## D022 VPd3 (I4/mmm)
r2SCAN results
log moment slope with log volume: 2.39
hydrostatic bulk modulus: 183 GPa
experimental value: VPd3 (alloy, Fm-3m): bulk modulus 179.7 GPa (ultrasonic sound velocities at 10 MHz)

## SrAg2RhF8 (P2/m, #10)
r2SCAN results
log moment slope with log volume: 0.03
hydrostatic bulk modulus: 52.3 GPa

## V2Fe3Ni3 (Pmmm, #47)
r2SCAN results
log moment slope with log volume: 1.53
hydrostatic bulk modulus: 177 GPa

## Ti3MoMn2 (P4/mmm, #123)
r2SCAN results
log moment slope with log volume: 1.37
hydrostatic bulk modulus: 102 GPa

## Sr4GeP (P4/mmm, #123)
r2SCAN results
log moment slope with log volume: 0.59
hydrostatic bulk modulus: 34.2 GPa

## Cr2AsTe6 (P-31m, #162)
r2SCAN+rVV10 results
log moment slope with log volume: 0.78
hydrostatic bulk modulus: 48.3 GPa

## Fe3Co3Ga2 (Pmmm, #47)
r2SCAN results
log moment slope with log volume: 0.76
hydrostatic bulk modulus: 171 GPa

## Mg2NbNi9 (P4/mmm, #123)
r2SCAN results
log moment slope with log volume: 0.75
hydrostatic bulk modulus: 171 GPa

## DyCr2Si2 (I4/mmm, #139)
r2SCAN results
remark: 4f moments left out
log moment slope with log volume: 1.09
hydrostatic bulk modulus: 102 GPa

## ScCrRh6 (P4/mmm, #123)
r2SCAN results
log moment slope with log volume: 1.38
hydrostatic bulk modulus: 217 GPa

## NiMnTe (F-43m)
r2SCAN results
log moment slope with log volume: 0.03
hydrostatic bulk modulus: 104 GPa

## Zr2AuZn (I4/mmm, #139)
r2SCAN results
log moment slope with log volume: 3.93
hydrostatic bulk modulus: 111 GPa

## Sr2ZnSi2 (C2/m, #12)
r2SCAN results
log moment slope with log volume: 0.87
hydrostatic bulk modulus: 46.8 GPa

## CaCo2Ga3 (Cmcm, #63)
r2SCAN results
log moment slope with log volume: 1.09
hydrostatic bulk modulus: 91.5 GPa

## La3MnCo8 (R3m)
r2SCAN results
log moment slope with log volume: 0.85
hydrostatic bulk modulus: 89.0 GPa

## Ti4Rh5Al (P4/mmm, #123)
r2SCAN results
log moment slope with log volume: 7.14
hydrostatic bulk modulus: 205 GPa